CuAgHgGeS3Te (P1) by r2SCAN meta-GGA -> frequency of the highest optical mode at Γ in the computed cell 354.8 cm^-1, mixing energy relative to Ag₂HgGeS₃Te and Cu₂HgGeS₃Te in the Cm structure -0.538 meV atom⁻¹
PtS (#84), -1.5% uniaxial strain along [110] by DFT (PBEsol) -> lowest zone-center optical phonon frequency (negative if imaginary) 70.33 cm^-1
Bi₃S₃O₂ (#139) by r2SCAN+D3(BJ) -> calculated band gap 0.5 eV
InPdPtSc (#216) by DFT (PBEsol) -> lowest zone-center optical phonon frequency (negative if imaginary) 84.41 cm^-1
Ga₂V₃TaC₂ (#156) by MACE-MPA-0 (machine-learned potential) -> lowest zone-center optical phonon frequency (negative if imaginary) 78.63 cm^-1
Nb₂MgSi₂ (#127), on the lattice of MgMo2Si2 by HISS+SOC -> D(E) averaged from about 0.2 eV below to about 0.2 eV above EF 0.398 states/eV per atom
InAlBP3 (P3m1) by DFT (PBEsol) -> atomic volume 19 Å^3/atom
In₂Rh (#123) by HSE06 hybrid DFT (remark: without LO-TO splitting) -> highest Γ-point phonon frequency 209 cm^-1
YRhPdIn (F-43m) by DFT (PBEsol) -> bulk modulus B 131 GPa
SnPdMg₄ (#97) by HSE06 hybrid DFT -> D(E) averaged from about 0.2 eV below to about 0.2 eV above EF 0.361 states/eV per atom
YLi₂RbCl₆ (#148), at 6 GPa by DFT (PBEsol) -> atomic volume 23 Å^3/atom
Sb₃As (#166) by SOGGA (remark: doubtful: it relaxed to a cell whose proportions differ from the given one's by over 8%) -> atomic volume 27 Å^3/atom
AgAlTe2 (I-42d), +1.6% uniaxial strain along [110], other dimensions held by DFT (PBEsol) (remark: doubtful) -> εs 11
Y₂O₃ (#194) by HSE06 hybrid DFT -> lowest zone-center optical phonon frequency (negative if imaginary) 41.04 cm^-1
SnHg3Se2Te2 (Fmm2) by DFT-LDA (remark: doubtful: it includes the strain energy of another functional's geometry) -> formation enthalpy -0.2 eV/atom
HgTe (#62) by BEEF-vdW -> atomic volume 38 Å^3/atom; vs observed: HgTe (F-43m): volume = 33.85 Å³/atom (diffraction)
Sc₂S₂Te (#71), +4.5% biaxial strain in the (100) plane by r2SCAN meta-GGA -> atomic volume 27 Å^3/atom
ScInZn2Rh2O8 (C2/m) by HSE06 hybrid DFT -> frequency of the highest optical mode at Γ in the computed cell 650.2 cm^-1, mixing energy relative to ScZnRhO₄ and InZnRhO₄ in the Imma structure 3.845 meV atom⁻¹
Bi₂CsF₇ (#65), +1.5% uniaxial strain along [001], other dimensions held by HSE06 hybrid DFT -> mean distance to the closest neighbouring atom 2.412 Å, shortest bond length from F to its first coordination sphere 2.300 Å, maximum first-shell F–neighbour separation r_max 2.345 Å
ZnLa₃N (#123) by WC -> calculated band gap 0.0 eV
Ti₂Sc₂O₇ (#12), on the lattice of Sc2Si2O7 by PBE0 -> calculated minimum direct energy gap 6.203 eV
AlGaInP₃ (#44) by GFN1-xTB (tight binding) -> θD^el 353.3 K
AlSCl (#156), +1.5% uniaxial strain along [1-100] by r2SCAN+D3(BJ) (remark: without LO-TO splitting) -> highest Γ-point phonon frequency 581 cm^-1
Sn₃Ba₂O₈ (#12), -1.5% biaxial strain in the (001) plane by DFT (PBEsol) -> E_strain 2.915 meV atom⁻¹, average in-plane stress (tensile positive) -1.950 GPa
SnGaNa (#194) by SevenNet-l3i5 (machine-learned potential) (remark: doubtful: it relaxed to a cell whose proportions differ from the given one's by over 8%) -> formation enthalpy -0.1 eV/atom
V₂ZrC₂ (#166) by HSE06 hybrid DFT -> formation enthalpy -0.7 eV/atom
SrTaN2 (R-3m) by HISS -> calculated band gap 0.0 eV
NbTi3Si2Ge2 (Pm) by r2SCAN+D3(BJ) -> D(E) averaged from about 0.2 eV below to about 0.2 eV above EF 0.510 states/eV per atom
SnAlAgSc (#47) by HSE06 hybrid DFT (remark: without LO-TO splitting) -> highest Γ-point phonon frequency 263 cm^-1
Zn₄MgSe₃Te₂ (#8), -1% biaxial strain in the (001) plane by r2SCAN meta-GGA -> lattice parameter a 13.69 Å, unit cell dimension b 4.140 Å, unit-cell parameter c 10.26 Å, density 5.067 g/cm^3, mean distance to the closest neighbouring atom 2.496 Å, shortest bond length from Zn to its first coordination sphere 2.441 Å
ScCsS₂ (#15) by r2SCAN meta-GGA -> density 2.778 g/cm^3, mean distance to the closest neighbouring atom 2.746 Å, lattice parameter a 8.469 Å, unit cell dimension b 11.88 Å, unit-cell parameter c 6.501 Å, cell angle beta (conventional cell) 117.8 °
PbGe₃O₈ (#10) by PET-MAD-S 1.6 (machine-learned potential) -> atomic volume 10 Å^3/atom